Calculated properties

Sr2SnS4 (Ama2), neutral S vacancy (3-fold site), 28-atom cell by MS2 => calculated largest eigenvalue gap in the neighborhood of the Fermi level 2.482 eV, calculated gap between the highest occupied and lowest unoccupied levels 2.482 eV
GaS, As substituting for S in a sheet, under +1.2% of biaxial strain in its plane, 12.5% As by HSE03 => calculated largest eigenvalue gap in the neighborhood of the Fermi level 1.780 eV, calculated gap between the highest occupied and lowest unoccupied levels 0.590 eV, total spin magnetic moment of the cell 1 Bohr magnetons, max. atomic spin moment ms 0.254 Bohr magnetons
ordered Ge₁.₅Si₁.₅N₄ (R3, No. 146), neutral Si vacancy, 28-atom cell by PBEsol => calculated largest eigenvalue gap in the neighborhood of the Fermi level 2.097 eV, calculated gap between the highest occupied and lowest unoccupied levels 0.000 eV
YScTa2O8 (P2), neutral O vacancy (next to 2 Ta and 1 Y), 24-atom cell by PBEsol => calculated largest eigenvalue gap in the neighborhood of the Fermi level 2.499 eV, calculated gap between the highest occupied and lowest unoccupied levels 1.103 eV
InGaAl₂O₆ (R3, No. 146), neutral interstitial O, 40-atom cell by HSE06@PBE => calculated largest eigenvalue gap in the neighborhood of the Fermi level 4.572 eV, calculated gap between the highest occupied and lowest unoccupied levels 4.572 eV
BaC₂N₂S₂ (C2/c, No. 15), neutral N vacancy, 28-atom cell by rSCAN => calculated largest eigenvalue gap in the neighborhood of the Fermi level 2.301 eV, calculated gap between the highest occupied and lowest unoccupied levels 0.589 eV
fluorite-type PbF₂ by r2SCAN => calculated largest eigenvalue gap in the neighborhood of the Fermi level 4.931 eV, calculated gap between the highest occupied and lowest unoccupied levels 4.931 eV; vs lab value: band gap 5.84 eV (298 K, reflectance)
MgO (Fm-3m), P substituting for O, 1 in 16 by r2SCAN => calculated largest eigenvalue gap in the neighborhood of the Fermi level 3.785 eV, calculated gap between the highest occupied and lowest unoccupied levels 0.000 eV; vs lab value: undoped MgO (Fm-3m): band gap 7.8 eV (direct)
ordered Hf₀.₂₅Zr₀.₇₅O₂ (I4̄2m, No. 121), Nb substituting for Zr (site 1 of 2), 1 in 6 by HSEsol => calculated largest eigenvalue gap in the neighborhood of the Fermi level 3.079 eV, calculated gap between the highest occupied and lowest unoccupied levels 1.948 eV, total spin magnetic moment of the cell 1 Bohr magnetons, max. atomic spin moment ms 0.851 Bohr magnetons
β-Si₃N₄ (P6₃/m, No. 176), neutral Si vacancy, 28-atom cell by HSEsol => calculated largest eigenvalue gap in the neighborhood of the Fermi level 3.067 eV, total spin magnetic moment of the cell 4 Bohr magnetons, max. atomic spin moment ms 0.755 Bohr magnetons; vs lab value: undoped Si3N4 (amorphous): band gap 5.0 eV (approximate value)
BCT-ZnO by PBE => calculated largest eigenvalue gap in the neighborhood of the Fermi level 1.043 eV, calculated gap between the highest occupied and lowest unoccupied levels 1.043 eV; vs lab value: ZnO (phase not stated): band gap 3.44 eV (1.6 K)
InP (I4̄m2, No. 119), neutral In vacancy, under +2% of biaxial strain in the (001) plane, 32-atom cell by PBEsol => calculated largest eigenvalue gap in the neighborhood of the Fermi level 0.403 eV, calculated gap between the highest occupied and lowest unoccupied levels 0.000 eV; vs lab value: undoped InP (sphalerite, F-43m): band gap 1.35 eV (at Γ)